Within r²SCAN+rVV10, H2 Rh1 (space group Fm-3m, no. 225) is found to have a volume of 7 Å³ per atom.
Within r2SCAN, Al1 Li3 Lu3 Si2 (space group P-62m, no. 189) is found to have a volume of 19 Å³ per atom.
Pa1 Pd5 Th2 (space group Amm2, no. 38) was studied in r2SCAN, where its volume equals 21 Å³ per atom.
Within r2SCAN, Br1 Cl1 Cs2 F2 (space group Cmcm, no. 63) is found to have a volume of 30 Å³ per atom.
F6 Fe1 Li3 (space group R3, no. 146) was studied in HSE06, where its volume equals 10 Å³ per atom.
Within r2SCAN, Mn1 Nb1 Si1 (space group P-62m, no. 189) is found to have a volume of 14 Å³ per atom. When it is measured, the volume is 14.07 Å³/atom (diffraction).
Be1 F1 H1 O1 (space group P2_12_12_1, no. 19) was studied in r²SCAN+rVV10, where its volume equals 8 Å³ per atom.
Pb1 S2 (space group I4/mcm, no. 140) was studied in r²SCAN+rVV10, where its volume equals 23 Å³ per atom.
ScPdH3 (space group Cmcm) was studied in r2SCAN, where its volume equals 9 Å³ per atom.
Within r²SCAN+rVV10, Hg1 Nb2 Ti2 (space group I4/mmm, no. 139) is found to have a volume of 18 Å³ per atom.
Ga2 O12 P3 Sb1 (space group C2, no. 5) was studied in r2SCAN, where its volume equals 15 Å³ per atom.
Within r2SCAN, P4 Si3 Zn2 (space group I4_1/amd, no. 141) is found to have a volume of 19 Å³ per atom.
Within rev-vdW-DF2, Br2 Nb1 O1 (space group P-1, no. 2) is found to have a volume of 23 Å³ per atom.
F6 Na1 Rb1 Si1 (space group F-43m, no. 216) was studied in r2SCAN, where its volume equals 15 Å³ per atom.
Within r²SCAN+rVV10, PtHgBi2 (space group P4/mmm) is found to have a volume of 25 Å³ per atom.
Th2N2Te (space group I4/mmm) was studied in r2SCAN, where its volume equals 22 Å³ per atom. In the lab, Th2N2Te (I4/mmm) shows a volume of 21.81 Å³/atom (diffraction).
Within r2SCAN, Li2V3Os3 (space group R32) is found to have a volume of 13 Å³ per atom.
Cl6 Pt1 Tl2 (space group Fm-3m, no. 225) was studied in r²SCAN+rVV10, where its volume equals 25 Å³ per atom. In experiments on it, the volume is 25.79 Å³/atom (diffraction).
Ca3 Pd1 Sr1 (space group Aem2, no. 39) was studied in r2SCAN, where its volume equals 37 Å³ per atom.
B12 Be1 U1 (space group F-43m, no. 216) was studied in r2SCAN, where its volume equals 8 Å³ per atom.
Sc3BSb (space group Pm-3m) was studied in r2SCAN, where its volume equals 20 Å³ per atom.
Within r²SCAN+rVV10, P1 S1 Se2 Tl1 (space group P4_2/mnm, no. 136) is found to have a volume of 28 Å³ per atom.
Within r²SCAN+rVV10, Au5 Cd4 Na1 (space group P4/mmm, no. 123) is found to have a volume of 19 Å³ per atom.
Within r2SCAN, chalcopyrite LiInS2 (space group I-42d, no. 122) is found to have a volume of 23 Å³ per atom. Experiment gives LiInS2 (Pna21) a volume of 22.43 Å³/atom (diffraction).